Calculated properties

Measurements on PbCl2 (Pnma) find a band gap of 4.86 eV (probably a direct gap, at an unstated temperature, from optical spectra, on microcrystals embedded in NaCl). According to PBE0@PBE, lead dichloride in Cmce (cell parameters taken from PbBr2) has a calculated smallest direct gap of 5.151 eV. According to PBEsol, Ag3Br2I in P-6m2 has a calculated smallest direct gap of 0.223 eV. Experiment gives SnTe (Fm-3m) a band gap of 0.3 eV (NaCl type). At the PBEsol+SOC level, rock-salt SnTe in Fm-3m shows a calculated smallest direct gap of 0.235 eV. According to HSE06, GeSi7 in R3m (ε_biax = +1.6% in the (0001) plane) has a calculated smallest direct gap of 1.594 eV. At the LAK level, ZrSiC2 in R3m (at 7.5 GPa) shows a calculated smallest direct gap of 1.167 eV. At the PW91 level, rhombohedral aluminium carbide in R-3m shows a calculated smallest direct gap of 2.030 eV. At the GLLB-SC level, vacancy-ordered double perovskite rubidium hexabromostannate(IV) shows a calculated smallest direct gap of 2.811 eV. According to HSE06@PBE, GaAlAsSb in P3m1 (cell parameters taken from GaAlPSb) has a calculated smallest direct gap of 0.964 eV.